formula, space group, system, method, remark, result, lab value
GeSiO4, Cmmm, on the lattice of SnSiO4, PBEsol+U, -, calculated smallest direct gap 0.584 eV, -
cuprostibite (Cu2Sb), -, -, DFT (PBE), -, calculated band gap 0.00 eV, "band gap 0 eV (a metal, no gap)"
FeCo3PtNi3, P4mm, -1% uniaxial strain along [001], DFT (PBE), -, lattice constant a 3.622 Å; lattice constant c 7.095 Å; density 10.77 g/cm³; mean distance to the nearest neighbour 2.507 Å; shortest distance from Ni to its first shell of neighbours 2.489 Å; longest distance from Ni to its first shell of neighbours 2.604 Å, -
LaScTa2O8, #3, -, DFT (PBEsol), doubtful, electron effective mass 2.44 electron masses, -
CuSbH4, #65, -, rev-vdW-DF2, -, formation energy 0.53 eV per atom, -
Pd2Se3S, #7, P = 1 GPa, r2SCAN meta-GGA, -, density of states within about 0.4 eV of the Fermi level 0.269 states/eV per atom, -
SnSiO4, #14, -1.2% biaxial strain parallel to (001), r2SCAN meta-GGA, -, volume 9.6 Å³ per atom, -
B2 TaRu, #221, -, SevenNet-0 (machine-learned potential), -, volume 16.1 Å³ per atom, volume 16.19 Å³/atom (diffraction)
PdCo2IrGe2, P-6m2, -, DFT (PBEsol), -, magnetic moment 0.39 μB per atom, -
HfTi3O8, C2/m, +3% biaxial strain in the (100) plane, GW (G₀W₀@PBE), -, calculated smallest direct gap 3.334 eV, -
WMoN2, #194, +1.5% uniaxial deformation along [0001], DFT (PBEsol), -, calculated band gap 0.00 eV, -
SnGe2O6, C222, -, rigid-ion Morse (force field), -, volume 19.2 Å³ per atom, -
ZrVWC2, R3m, +2.4% biaxial strain in the (0001) plane, DFT (PBE), "doubtful: the k-mesh, or the interpolation on it, may be too coarse", density of states within about 0.2 eV of the Fermi level 0.317 states/eV per atom, -
AgAl, #187, +2.4% biaxial strain parallel to (0001), DFT (PBE), -, volume 17.4 Å³ per atom, unstrained AgAl (R-3m): volume 17.18 Å³/atom (diffraction)
ZnV2O4, I41/amd, "+2.4% uniaxial strain along [110], other dimensions held", DFT (PBE), -, mean distance to the nearest neighbour 1.999 Å; shortest distance from V to its first shell of neighbours 2.023 Å; longest distance from V to its first shell of neighbours 2.052 Å, -
Cs2O6IBr, #8, "under biaxial strain of -3% in the (001) plane, other dimensions fixed", revPBE+D3(BJ), -, "energy relative to the unstrained cell 6.151 meV/atom; mean in-plane stress, positive in tension -1.760 GPa", -
SbGaN2, P3m1, -, HSE06 hybrid DFT, -, calculated smallest direct gap 0.936 eV, -
ReAg2Cl6, #148, -0.8% biaxial strain parallel to (0001), rev-vdW-DF2, -, strain normal to the (0001) plane 0.680 %, -
PbZnSSe, #123, -, MACE-MPA-0 (machine-learned potential), -, volume 23.8 Å³ per atom, -
Al4PAs3, #160, -, DFT (PBE), -, hole mass (harmonic mean over directions) 0.262 m_e; shear modulus (Hill average) 41.55 GPa; Young's modulus (Hill average) 104.3 GPa; elastic constant C11 133.9 GPa; elastic constant C12 43.49 GPa, -
Al4Te2SeS, -, sheet, DFT-LDA, -, electron affinity 4.20 eV, -
matlockite-type BaFCl, P4/nmm, -0.5% uniaxial strain along [110], DFT (PBE), -, electron effective mass 0.57 electron masses, -
Ta2Nb3CN4, #8, -, DFT (PBEsol), -, formation energy -1.16 eV per atom, -
GeSnSTe, P4/mmm, at 4 GPa, r2SCAN meta-GGA, -, volume 24.6 Å³ per atom, -
MoGeSi, #107, -, MACE-MPA-0 (machine-learned potential), without LO-TO splitting, highest zone-center phonon 317 cm⁻¹, -
Li5NCl2, #166, -1.5% uniaxial deformation along [1-100], DFT (PBEsol), -, lowest optical phonon at the zone centre (negative if imaginary) 103.6 cm⁻¹; mean electronic relative permittivity 3.737; long-wavelength refractive index (mean over directions) 1.933, -
Na2Si2Se5, #63, -0.75% biaxial strain parallel to (100), DFT (PBEsol), -, lattice constant a 13.37 Å; lattice constant b 13.04 Å; lattice constant c 10.78 Å; density 3.513 g/cm³; mean distance to the nearest neighbour 2.416 Å; shortest distance from Na to its first shell of neighbours 2.958 Å, "unstrained Na2Si2Se5 (phase not stated): density 3.47 g/cm³ (orthorhombic, experimental density)"
LaYO3, #156, P = 5 GPa, DFT (PBEsol), without LO-TO splitting, highest zone-center phonon 507 cm⁻¹, -
Ca2HfVO6, #123, fixed Ca2TiVO6 cell, DFT (PBEsol), -, spin polarisation near the Fermi level 73.07 %, -
GeSi9, #8, P = 6 GPa, DFT-LDA, -, hole mass (harmonic mean over directions) 0.215 m_e, -
CaPtZnGa, #160, fixed SrPtZnGa cell, DFT (PBEsol), -, density of states within about 0.2 eV of the Fermi level 0.471 states/eV per atom; mean Fermi velocity 5.935 10⁵ m/s, -
Zr2VRu3Si3, #38, "under biaxial strain of +2% in the (001) plane, other dimensions fixed", BLYP, -, density of states within about 0.2 eV of the Fermi level 0.620 states/eV per atom; spin polarisation near the Fermi level 26.82 %; largest spin moment on one atom 1.095 μB, -